Computed values

Task: estimate the MACE-MPA-0 (machine-learned potential) result for RuMo₂Si₆ (P-3m1).
Answer: E_f -0.1 eV atom⁻¹

Q: What does DFT (r2SCAN) give for C3Si7 (I-4m2)?
A: The E_f is 0.8 eV atom⁻¹.

Task: estimate the DFT-PBE result for AlPb₂TaO₆ (Pmm2) (remark: doubtful: it includes the strain energy of another functional's geometry).
Answer: E_f -2.2 eV atom⁻¹

Q: What does SevenNet-l3i5 (machine-learned potential) give for Pd₂Ni₆GeSi₃ (Pm)?
A: The E_f is -0.5 eV atom⁻¹.

Task: estimate the SevenNet-0 (machine-learned potential) result for YHfZr₃AlN₂ (P3m1).
Answer: E_f -1.0 eV atom⁻¹

Q: What does AM05 give for Ta₃TiVC₅ (I4mm) (remark: doubtful: it includes the strain energy of another functional's geometry)?
A: The E_f is -0.7 eV atom⁻¹.

Q: What does DFT-PBEsol give for tantalum carbide (P3m1)?
A: The E_f is 0.0 eV atom⁻¹.
As measured, TaC (NaCl type, Fm-3m) has a formation enthalpy of -34.2 kcal/mol (298 K).

Q: What does MACE-MPA-0 (machine-learned potential) give for ZrSi₄CGe₄ (Imm2)?
A: The E_f is 0.1 eV atom⁻¹.

Q: What does DFT-PBEsol give for Ag6AlAs (Pmm2) (remark: doubtful: it includes the strain energy of another functional's geometry)?
A: The E_f is 0.0 eV atom⁻¹.

Task: estimate the DFT-PBE result for Bi₄GaAlSb₆ (Pm).
Answer: E_f 0.0 eV atom⁻¹

Task: estimate the SevenNet-l3i5+D3(BJ) (machine-learned potential) result for cubic SrZrO3 (Pm-3m).
Answer: E_f -3.3 eV atom⁻¹
In experiments on SrZrO3 (Pnma), the formation enthalpy is -1778.2 kJ/mol (298 K).

Q: What does PET-OMat-S (machine-learned potential) give for full-Heusler VCo₂Si?
A: The E_f is -0.4 eV atom⁻¹.

Task: estimate the AM05 result for YGaSn (P-62m) (remark: doubtful: it includes the strain energy of another functional's geometry).
Answer: E_f -0.6 eV atom⁻¹

Q: What does DFT-PBE give for LaVB₂ (Pnma)?
A: The E_f is -0.1 eV atom⁻¹.

Task: estimate the DFT-PBE result for In₄GaAlN₆ (Cm) (remark: doubtful: it includes the strain energy of another functional's geometry).
Answer: E_f -0.2 eV atom⁻¹

Q: What does DFT (LDA) give for CsRbSnI₆ (F-43m) (remark: doubtful: it includes the strain energy of another functional's geometry)?
A: The E_f is -1.2 eV atom⁻¹.

Task: estimate the PET-MAD-S 1.6 (machine-learned potential) result for LiGaTe2 (P4/mmm).
Answer: E_f -0.3 eV atom⁻¹

Q: What does revPBE give for SnSi₄C₅ (R3m) (remark: doubtful: it includes the strain energy of another functional's geometry)?
A: The E_f is 0.1 eV atom⁻¹.

Q: What does DFT-PBE give for Tm₂CoB₄ (Ibam)?
A: The E_f is 0.0 eV atom⁻¹.

Task: estimate the DFT-PBEsol result for Mg₄NAsCl₂ (I-4m2).
Answer: E_f -1.0 eV atom⁻¹

Q: What does DFT-PBE give for GaAl₃O₆ (Cm)?
A: The E_f is -2.7 eV atom⁻¹.

Q: What does SevenNet-l3i5 (machine-learned potential) give for MnMg₄S₅ (P3m1)?
A: The E_f is -1.3 eV atom⁻¹.

Q: What does DFT-PBEsol give for Ba2PbSnO6 (Fm-3m)?
A: The E_f is -2.1 eV atom⁻¹.

Task: estimate the DFT (r2SCAN) result for Li2MoO4 (Fd-3m) (remark: doubtful: it includes the strain energy of another functional's geometry).
Answer: E_f -2.3 eV atom⁻¹
Experimentally, Li2MoO4 (R-3) has a formation enthalpy of -1520 kJ/mol (298.15 K, National Bureau of Standards evaluation of thermochemical measurements).